First-principles data

Formula & Symmetry & System & Functional & Remark & Result & experiment \\
\hline
MoZr$_{2}$C$_{2}$N & P3m1, trigonal & - & PET-OMAD-S (machine-learned potential) & - & shear modulus (Hill average) 147.5 GPa; Young's modulus (Hill average) 371.1 GPa; elastic constant C11 442.1 GPa; elastic constant C12 153.8 GPa; elastic constant C13 175.3 GPa; elastic constant C33 410.6 GPa & - \\
Co6ZrVGe5 & P-6m2 & - & PET-OMat-S (machine-learned potential) & - & shear modulus (Hill average) 86.56 GPa; Young's modulus (Hill average) 223.2 GPa; elastic constant C11 285.2 GPa; elastic constant C12 110.1 GPa; elastic constant C13 103.3 GPa; elastic constant C33 398.9 GPa & - \\
WMoO$_{6}$ & P4/mmm, tetragonal & - & CHGNet 0.3.0 (machine-learned potential) & - & shear modulus (Hill average) 93.65 GPa; Young's modulus (Hill average) 242.8 GPa; elastic constant C11 322.2 GPa; elastic constant C12 226.7 GPa; elastic constant C13 49.41 GPa; elastic constant C33 493.4 GPa & - \\
Ba$_{2}$AlTaO$_{6}$ & Fm$\bar{3}$m, cubic & started as Fm-3m & RPBE & - & shear modulus (Hill average) 93.68 GPa; Young's modulus (Hill average) 232.3 GPa; elastic constant C11 228.8 GPa; elastic constant C12 109.0 GPa; elastic constant C44 126.5 GPa & - \\
rock-salt CrN & Fm-3m & - & MACE-MPA-0 (machine-learned potential) & not the ground state & shear modulus (Hill average) 37.53 GPa; Young's modulus (Hill average) 103.7 GPa; elastic constant C11 319.8 GPa; elastic constant C12 58.02 GPa; elastic constant C44 10.39 GPa; Poisson's ratio (Hill average) 0.381 & Young's modulus = 400 GPa (298 K); CrN (Fm-3m): C11 = 540 GPa (film, X-ray diffraction strain analysis of a polycrystalline coating), Poisson's ratio = 0.22 (film) \\
FeCo$_{2}$Ni & Pmmm, orthorhombic & - & PET-OMat-S (machine-learned potential) & - & shear modulus (Hill average) 71.06 GPa; Young's modulus (Hill average) 187.6 GPa; Poisson's ratio (Hill average) 0.320; longitudinal speed of sound in a polycrystal 5.543 km/s; transverse speed of sound in a polycrystal 2.853 km/s; elastic Debye temperature 427.0 K & - \\
B2Al2Sb3As & R3m & - & PET-OMAD-S (machine-learned potential) & - & shear modulus (Hill average) 28.79 GPa; Young's modulus (Hill average) 75.66 GPa; elastic constant C11 96.65 GPa; elastic constant C12 45.01 GPa; elastic constant C13 44.91 GPa; elastic constant C33 162.9 GPa & - \\
ZrSnS$_{4}$ & P$\bar{3}$m1, trigonal & on the lattice of TiSnS4 & PBE+D3(BJ) & - & shear modulus (Hill average) 31.82 GPa; Young's modulus (Hill average) 80.31 GPa; elastic constant C11 166.3 GPa; elastic constant C12 45.70 GPa; elastic constant C13 20.40 GPa & - \\
Co$_{2}$Pt$_{2}$PdNi & C2/m, monoclinic & - & EAM (force field) & - & shear modulus (Hill average) 62.48 GPa; Young's modulus (Hill average) 171.2 GPa & - \\
In$_{3}$GaP$_{2}$As$_{2}$ & P$\bar{4}$m2, tetragonal & - & PET-OMAD-S (machine-learned potential) & - & shear modulus (Hill average) 29.36 GPa; Young's modulus (Hill average) 76.03 GPa; elastic constant C11 107.8 GPa; elastic constant C12 28.08 GPa; elastic constant C13 49.40 GPa; elastic constant C33 86.53 GPa & - \\
In$_{3}$BP$_{4}$ & Pm, monoclinic & - & PET-OMat-S (machine-learned potential) & - & shear modulus (Hill average) 21.37 GPa; Young's modulus (Hill average) 57.98 GPa & - \\
In2PAs & Ama2 & - & GFN1-xTB (tight binding) & - & shear modulus (Hill average) 19.11 GPa; Young's modulus (Hill average) 51.83 GPa; highest zone-centre vibration of the computed cell 337.1 cm⁻¹; energy relative to the I-42d order 2.503 meV/atom & - \\